We ran DFT (PBE) on hexagonal Li2CuAs [P63/mmc, no. 194] and found that its cell volume per atom is 15.1 Å^3/atom. We ran r2SCAN+rVV10 on orthorhombic KBaMg3As3 [Pmmn, no. 59] and found that its cell volume per atom is 27.1 Å^3/atom. We ran r2SCAN+U on tetragonal WMo2O6 [P42nm, no. 102] and found that its cell volume per atom is 11.7 Å^3/atom. When rhombohedral K2MnVF6 [R-3, no. 148] is calculated with r2SCAN+rVV10, the cell volume per atom is 14.0 Å^3/atom. Experimentally, MnRhAs (P-62m) has a volume of 15.02 Å³/atom (diffraction). We ran r2SCAN+rVV10 on hexagonal MnRhAs [P-62m, no. 189] and found that its cell volume per atom is 14.8 Å^3/atom. When orthorhombic Nb3NiB4 [Pmmm, no. 47] is calculated with DFT (PBE), the cell volume per atom is 10.6 Å^3/atom. When tetragonal Co2TeO6 [P42/mnm, no. 136] is calculated with r2SCAN+rVV10, the cell volume per atom is 9.5 Å^3/atom. We ran r2SCAN+rVV10 on Li2IBr [I-42d] and found that its cell volume per atom is 28.2 Å^3/atom. When SrV2O4 [C2/m] is calculated with DFT (PBE), the cell volume per atom is 12.7 Å^3/atom. When tetragonal Cs2PdI5 [P4/mmm, no. 123] is calculated with r2SCAN+rVV10, the cell volume per atom is 44.6 Å^3/atom. We ran r2SCAN meta-GGA on trigonal Tl2Fe5O9 [P-3m1, no. 164] and found that its cell volume per atom is 13.5 Å^3/atom. We ran r2SCAN meta-GGA on TlCuZnS2 [I-4m2] and found that its cell volume per atom is 20.2 Å^3/atom. We ran r2SCAN meta-GGA on tetragonal ytterbium oxide chloride (YbOCl) [P4/nmm, no. 129] and found that its cell volume per atom is 17.3 Å^3/atom. When tetragonal NaPt7Zn4 [I4/mmm, no. 139] is calculated with r2SCAN meta-GGA, the cell volume per atom is 14.6 Å^3/atom. We ran r2SCAN+rVV10 on TlLuS2 [P63/mmc] and found that its cell volume per atom is 24.6 Å^3/atom. When hexagonal Cs2In3As [P6/mmm, no. 191] is calculated with r2SCAN+rVV10, the cell volume per atom is 39.2 Å^3/atom. We ran DFT (PBE) on tetragonal Ba5Pb3O [I4/mcm, no. 140] and found that its cell volume per atom is 40.2 Å^3/atom. We ran r2SCAN+rVV10 on Cs3SeS2 [P31m] and found that its cell volume per atom is 40.1 Å^3/atom. When rhombohedral Ce2Co3Be [R-3m, no. 166] is calculated with DFT (PBE), the cell volume per atom is 14.5 Å^3/atom. When monoclinic Al(CO3)(OH) [P21, no. 4] is calculated with HSE06 hybrid DFT, the cell volume per atom is 10.6 Å^3/atom. We ran r2SCAN+rVV10 on BaGaGe [P-6m2] and found that its cell volume per atom is 27.2 Å^3/atom. We ran r2SCAN+U+rVV10 on monoclinic CrVI2Cl2 [C2/c, no. 15] and found that its cell volume per atom is 27.3 Å^3/atom. Measurements on CoTa2O6 (P42/mnm) find a volume of 11.43 Å³/atom (diffraction). When trirutile cobalt(II) tantalate is calculated with DFT (PBE), the cell volume per atom is 11.7 Å^3/atom. We ran r2SCAN meta-GGA on Dy3Au4Si4 [Immm] and found that its cell volume per atom is 18.9 Å^3/atom. We ran r2SCAN+U on monoclinic MnFeW2O8 [P2/c, no. 13] and found that its cell volume per atom is 11.4 Å^3/atom. When CaNi6Be6 [I4/mmm] is calculated with r2SCAN meta-GGA, the cell volume per atom is 10.5 Å^3/atom. When tetragonal Ba2MnNbO6 [I4/mmm, no. 139] is calculated with DFT (PBE), the cell volume per atom is 13.8 Å^3/atom. When trigonal TaVGeC [P-3m1, no. 164] is calculated with r2SCAN meta-GGA, the cell volume per atom is 13.0 Å^3/atom. When triclinic CsTc3Te6 [P-1, no. 2] is calculated with r2SCAN+rVV10, the cell volume per atom is 32.6 Å^3/atom. When In6WO12 (R-3) is measured, the volume is 12.19 Å³/atom (diffraction). When In6WO12 [R-3] is calculated with r2SCAN meta-GGA, the cell volume per atom is 12.3 Å^3/atom. In the lab, K2S3 (Cmc21) shows a volume of 27.08 Å³/atom (diffraction). When orthorhombic dipotassium trisulfide (K2S3) [Cmc21, no. 36] is calculated with DFT (PBE), the cell volume per atom is 28.5 Å^3/atom. We ran DFT (PBE) on MgZr2H6 [R-3m] and found that its cell volume per atom is 9.1 Å^3/atom.